Within TASK, Cu1 Li2 Na1 O2 in I4mm is found to have a calculated minimum vertical band gap of 3.709 eV. Within GFN1-xTB (tight binding), Ge1 Si5 in P3m1 is found to have a calculated minimum vertical band gap of 0.952 eV. Ca1 Cl1 F1 in P63/mmc (+1.5% uniaxial strain along [1-100]) was studied in HSE06@PBE, where its calculated minimum vertical band gap equals 7.163 eV. Within HSE06, enargite Cu3AsS4 (+1% biaxial strain in the (001) plane) is found to have a calculated minimum vertical band gap of 0.622 eV. Experiment gives unstrained Cu3AsS4 (Pmn21) a smallest direct gap of 1.44 eV (optical and photocurrent spectra). C1 Ge7 Si8 in Amm2 (+1% uniaxial strain along [100]) was studied in GFN1-xTB (tight binding) (remark: doubtful: the gap is so narrow that the bands may be crossed or inverted), where its calculated minimum vertical band gap equals 0.056 eV. Within HSE06@PBE, Ba4ZrSnO8 in C2/m is found to have a calculated minimum vertical band gap of 5.330 eV. ScY2AlO6 in P-6m2 was studied in r2SCAN, where its calculated minimum vertical band gap equals 3.634 eV. O3 Sr1 Ti1 in Amm2 was studied in PBE+SOC, where its calculated minimum vertical band gap equals 2.463 eV. Experimentally, O3 Sr1 Ti1 (cubic perovskite, Pm-3m) has a smallest direct gap of 3.75 eV.